Substitutional gallium on the carbon site in zinc cyanamide (space group C2) (1-in-8 replacement) was studied in hybrid DFT (HSE06), where its theoretical max. energy gap near E<sub>F</sub> equals 1.940 eV, its theoretical highest occupied to lowest unoccupied eigenvalue gap equals 1.875 eV, its total spin magnetic moment of the cell equals 1 Bohr magnetons and its maximum local spin moment equals 0.648 Bohr magnetons. Experimentally, undoped ZnCN2 (I-42d) has a band gap of 4.32 eV (indirect gap).